DFT results

| Formula | Symmetry | Theory | Average volume per atom [A^3/atom] | observed |
|---|---|---|---|---|
| K2TeSe3 | P21/c | PET-OMAD-S (machine-learned potential) | 34 | - |
| ordered W<sub>0.75</sub>Mo<sub>0.25</sub>N | Pmn2<sub>1</sub> | GGA-PBEsol | 10 | - |
| ordered Ga<sub>0.4</sub>Al<sub>0.3</sub>In<sub>0.3</sub>P<sub>0.4</sub>Sb<sub>0.6</sub> | Cm | PET-OMat-S (machine-learned potential) | 28 | - |
| FeGa4Al | I4/mcm | r²SCAN | 16 | - |
| Hf<sub>10</sub>Ga<sub>6</sub>C | P-31m | PET-OMat-S (machine-learned potential) | 19 | - |
| Te4O6ClF3 | P1 | r2SCAN+D3(BJ) | 16 | - |
| Zr<sub>4</sub>NiCu | I422 | GGA-PBEsol | 18 | - |
| In<sub>3</sub>AsS<sub>2</sub> | Immm | r²SCAN | 22 | - |
| EuZnIn | Imm2 | GGA-PBEsol | 24 | - |
| Cd<sub>2</sub>CuP<sub>2</sub>O<sub>8</sub> | P-1 | r²SCAN | 13 | volume = 12.51 Å³/atom (295 K, diffraction) |
| Ca6ZnAl | I4/mmm | GGA-PBEsol | 32 | - |
| L21 ScPd<sub>2</sub>In | - | rVV10 | 18 | - |